First-principles data

ordered CaSnSe1.5Te1.5 [Cm] was studied in PBEsol, where its volume equals 29.5 Å³ per atom.
Within HSE06@PBE, NaAlAsI [Fmmm] is found to have a theoretical smallest direct gap of 2.085 eV.
MnSnSe3 [R3] (spins ferromagnetic) was studied in RPBE, where its density of states within about 0.2 eV of the Fermi level equals 0.409 states/eV per atom, its spin polarisation near the Fermi level equals 12.34 % and its largest spin moment on one atom equals 3.930 μB.
Within MACE-MPA-0 (machine-learned potential), Ga4Al2SbAs5 [P3m1] is found to have a bulk modulus of 65 GPa.
In3O4 [Fd-3m] was studied in PBE, where its elastic Debye temperature equals 319.0 K.
Within PET-OMat-S (machine-learned potential), Ti2IrPdSi4 [Pm] (remark: without LO-TO splitting) is found to have a highest zone-center phonon of 396 cm⁻¹.
Within PET-OMAD-S (machine-learned potential), NbTa2CN2 [P-6m2] is found to have a formation energy of -1.02 eV per atom.
HfZr2TiO8 [P-4m2] was studied in MACE-MPA-0 (machine-learned potential), where its formation energy equals -3.39 eV per atom.
Co3NiSi4 [R3] ((11-20) biaxial strain, ε = +1%) was studied in LDA, where its density of states within about 0.2 eV of the Fermi level equals 0.390 states/eV per atom, its energy relative to the unstrained cell equals 2.809 meV/atom and its mean in-plane stress, positive in tension equals 4.215 GPa.
A sheet of InGaSSe (+0.5% biaxial strain in its plane) was studied in PET-OMAD-S+D3(BJ) (machine-learned potential), where its energy relative to the unstrained cell equals 0.401 meV/atom and its mean in-plane stress, positive in tension equals 0.416 N/m.
antifluorite Rb2S [Fm-3m] (at 2 GPa) was studied in PBE+D3(BJ) (remark: without LO-TO splitting), where its highest zone-center phonon equals 176 cm⁻¹.
TiWN2 [P-6m2] was studied in PBEsol, where its formation energy equals -1.11 eV per atom.
Within MACE-MPA-0 (machine-learned potential), BaPbO2 [R-3m] is found to have a lowest optical phonon at the zone centre (negative if imaginary) of -136.8 cm⁻¹.
4H-Si [P63/mmc] was studied in GFN1-xTB (tight binding), where its volume equals 22.0 Å³ per atom. In the lab, Si (Fd-3m) shows a volume of 20.02 Å³/atom (298 K, diffraction).
Within PBE, a two-dimensional structure of ordered WSe1.5S0.5 (biaxial strain ε_∥ = +2%) is found to have an electron effective mass of 0.31 electron masses.
Within PBE, Al6P5As [P3m1] is found to have a hole mass (harmonic mean over directions) of 0.386 m_e.
CuZnSn2O6 [R3] (P = 8 GPa) was studied in PBEsol, where its density of states at the Fermi level equals 0.451 states/eV per atom, its spin polarisation near the Fermi level equals -100 % and its largest spin moment on one atom equals 0.612 μB.
Within PBE, Sr2GaTaO6 [I4/m] ((001) biaxial strain, ε_∥ = +1%, ε_⊥ = 0) (remark: without LO-TO splitting) is found to have a highest zone-center phonon of 788 cm⁻¹.
Within HSE06@PBE, Sb2SSeI2 [Pmn21] (applied [100]–[001] shear of +5.4%) is found to have a theoretical smallest direct gap of 2.108 eV.
AuGaOTe [R3m] (P = 2 GPa) was studied in LDA (remark: doubtful), where its mean Fermi velocity equals 8.343 10⁵ m/s.
Within r²SCAN+rVV10, GaAlNSb [P3m1] is found to have a volume of 18.8 Å³ per atom.
In2GaP3 [Cmc21] was studied in PBE, where its density equals 4.448 g/cm³, its mean distance to the nearest neighbour equals 2.450 Å, its lattice constant a equals 12.29 Å, its lattice constant b equals 7.096 Å, its lattice constant c equals 6.719 Å and its mean distance from the P site to its 4 nearest neighbours equals 2.515 Å.
Within r2SCAN, a two-dimensional structure of GeSb2Se4 (uniaxial strain ε_yy = -1%, y in-plane and ⊥ shortest lattice vector) (remark: doubtful) is found to have an electron affinity of 4.61 eV.
Within PBE+D3(BJ), LiVNBr [P-6m2] is found to have a volume of 12.4 Å³ per atom.
Within PBEsol, Li2O [Fm-3m] is found to have a lowest optical phonon at the zone centre (negative if imaginary) of 446.2 cm⁻¹, a mean electronic relative permittivity of 2.931, a long-wavelength refractive index (mean over directions) of 1.712 and a birefringence (extraordinary less ordinary index) of 0.000. In experiments on Li2O (Fm-3m), the electronic permittivity is 2.68 (infrared reflectivity) and the refractive index is 1.644 (antifluorite (C1), at 589 nm).
Within HSE06@PBE, SnGe5N8 [I-4] is found to have a theoretical smallest direct gap of 2.784 eV.
Within r2SCAN, ordered Si0.5Ge0.25Sn0.25 [R3m] is found to have a formation energy of 0.13 eV per atom.
Within LDA, 4H-ZnS is found to have a theoretical smallest direct gap of 2.037 eV. In experiments on ZnS (P63mc), the band gap is 3.85 eV (4H).
Within MACE-MPA-0 (machine-learned potential), PbMnTi2O6 [P4/mmm] (remark: without LO-TO splitting) is found to have a highest zone-center phonon of 749 cm⁻¹.
TiMo2SnSe8 [C2/m] was studied in GFN1-xTB (tight binding) (remark: doubtful: it relaxed to a cell whose proportions differ from the given one's by over 8%), where its bulk modulus equals 31 GPa.
La2ScAlO6 [P4/mmm] was studied in PBEsol, where its electron effective mass equals 0.57 electron masses.
Sc3YAl2N6 [Cm] was studied in MACE-MPA-0 (machine-learned potential), where its volume equals 13.4 Å³ per atom.